Compound	Space group	System	Functional	Remark	Result	experimental value
Ba₂UCu₂Se₅	C2/m, #12	-	PBEsol+SOC	doubtful: the moment doesn't fit the electron count, so bands are partly filled on this k-mesh	largest local magnetic moment (spin contribution) 1.678 μ_B; largest single-atom μ_orb (magnitude) 2.339 μ_B	-
NaMoF₆	Fm3̄m, #225	-	HSE	-	largest local magnetic moment (spin contribution) 0.880 μ_B	-
Cs₂NiPdC₄N₄Br₂	I4/mmm, #139	-	LDA	-	largest local magnetic moment (spin contribution) 1.444 μ_B	-
Na2UI6	R-3	-	TASK	-	largest local magnetic moment (spin contribution) 2.275 μ_B	-
Ba₂Sr₇	-	(101̄1)-oriented slab, thickness ≈ 10 Å, indexed as {811} in the underlying cubic cell, Eu substituted for the outermost Sr	HSE	-	largest local magnetic moment (spin contribution) 7.258 μ_B	-
Fe₂Pd₈Ag(100) surface	C2/m, #12	6.6 Å thick film	HSE12	doubtful: the result may have an error that comes from the set-up or the analysis	largest local magnetic moment (spin contribution) 3.878 μ_B	-
NiO	R-3m	-	r²SCAN	-	largest local magnetic moment (spin contribution) 1.556 μ_B	ordered moment = 1.8 μB (NaCl type, rhombohedrally distorted, for Ni)
ReCr2O6	P42/mnm	(100) surface, 6.7 Å film	r2SCAN+rVV10	-	largest local magnetic moment (spin contribution) 2.522 μ_B	-
RbNaMg2P2	P4mm	neutral P vacancy (site 1 of 2), 24-atom cell	r2SCAN+D3(BJ)-ATM	-	largest local magnetic moment (spin contribution) 0.038 μ_B	-
RbCrCl₃	C2/c, #15	-	r²SCAN	not the ground state	largest local magnetic moment (spin contribution) 3.578 μ_B	-
TmSeO₃Cl(010) surface	Pnma, #62	6.9 Å thick film	r²SCAN	-	largest local magnetic moment (spin contribution) 1.881 μ_B	-
CoSb2O6	P-31m	-	HLE16	not the ground state	largest local magnetic moment (spin contribution) 2.662 μ_B	CoSb2O6 (P42/mnm): ordered moment = 3.3 μB (for Co, give or take 0.2, extrapolated to 0 K, by neutron diffraction)
YMn3Al4O12	Im-3	-	r2SCAN+rVV10	not the ground state	largest local magnetic moment (spin contribution) 3.761 μ_B	-
Ru2CoAl2	I4/mmm	(001) surface, 14.0 Å film	r²SCAN	-	largest local magnetic moment (spin contribution) 2.250 μ_B	-
Pb2MoO5	C2/m	H substituting for O (site 3 of 4), 1 in 20	PBE0-1/3	doubtful: differences from other cells or methods may come from unequal k-meshes, smearings or other settings	largest local magnetic moment (spin contribution) 0.440 μ_B	-
In₂S₂Se	-	antimony replacing selenium in a sheet, dopant: Sb, 11.1%	HISS	-	largest local magnetic moment (spin contribution) 0.354 μ_B	-